DFT results

Crystal & Space group & Case & Theory & Remark & Result & expt. \\
\hline
apatite Ca$_{5}$(PO$_{4}$)$_{3}$F & - & - & revPBE & - & a-axis lattice constant 9.638 angstrom; unit cell dimension c 6.962 angstrom & a = 9.367, c = 6.884 Å (fluorapatite, X-ray diffraction) \\
LiNO3 & R-3c & - & HSE06+D3 & - & calculated band gap 5.27 eV & - \\
Sr$_{2}$(VO)$_{3}$(SeO$_{3}$)$_{5}$ & Pnma & geometry: r2SCAN+U & TASK & - & calculated E$_{g}$^dir 1.78 eV & - \\
YNiGe3 & Cmmm & - & revTPSS & - & cell volume per atom 17.6 Å³/atom & - \\
alpha-Tb & - & - & vdW-DF-cx & - & isotropic shear modulus 24.7 GPa; isotropic modulus of elasticity E 62.0 GPa; polycrystalline Poisson's ratio ν 0.256; c$_{11}$ 74.6 GPa; c$_{12}$ 23.1 GPa; c$_{13}$ 24.9 GPa & shear modulus = 22.9 GPa (hcp), Young's modulus = 57.1 GPa (alpha, hcp, 300 K), Poisson's ratio = 0.26 (polycrystal, 298 K), C11 = 69.2 GPa (hexagonal, single crystal, 298 K), C12 = 24.65 GPa (295 K, measured values compiled by Hearmon), C13 = 21.8 GPa (hexagonal, single crystal, 298 K) \\
rock-salt LaS & Fm-3m & - & HSE06+D3 & - & enthalpy of formation -2.49 eV per atom & formation enthalpy = -109 kcal/mol (298 K) \\
Gd$_{3}$Ga$_{5}$O$_{12}$ & Ia-3d & - & r2SCAN0 & - & cell volume per atom 11.7 Å³/atom & volume = 11.87 Å³/atom (diffraction) \\
foordite (SnNb$_{2}$O$_{6}$) & - & - & PBEsol & - & a-axis lattice constant 17.121 angstrom; lattice parameter b 4.872 angstrom; unit cell dimension c 5.567 angstrom; beta 91.50 degrees & SnNb2O6 (C2/c): a = 17.12 Å (film, 20 nm, X-ray diffraction, on the paper's own axes) \\
pyrochlore Nd$_{2}$Zr$_{2}$O$_{7}$ & - & - & SCAN & without LO-TO splitting & highest phonon wavenumber at q = 0 (without LO–TO splitting) 756 1/cm & - \\
CaZn$_{2}$N$_{2}$ & P-3m1 & - & PBE0 & - & calculated band gap 2.52 eV & band gap = 1.9 eV (crystalline CaZn2N2, powder, 300 K, optical absorption) \\
MgTe$_{2}$O$_{5}$ & Pbcn & - & r2SCAN & - & static dielectric constant ε$_{0}$ 14.6 & static permittivity = 10.5 (ceramic, at 5.3 GHz) \\
Co$_{3}$Al$_{2}$Si$_{3}$O$_{12}$ garnet & - & - & MS2 & - & m$_{spin}$(Co) 2.61 Bohr magnetons & - \\
half-Heusler ZrCoSb & F-43m & - & r2SCAN & - & enthalpy of formation -0.76 eV per atom & - \\
LiAlO2 & P41212 & - & PBE & - & longitudinal velocity of sound 7.97 km/s; shear wave velocity 4.52 km/s; Debye temperature 676 K & LiAlO2 (phase not stated): Debye temperature = 676 K (calorimetric, low-temperature heat capacity) \\
LiI & Fm-3m & - & PBE & of the electrons alone, at long wavelengths & index of refraction (n) 2.03; birefringence Δn 0.000 & refractive index = 1.96 (298 K, Eu-activated) \\
B2 ScCu & Pm-3m & - & PBE+D3 & - & cell volume per atom 16.4 Å³/atom & volume = 17.26 Å³/atom (diffraction) \\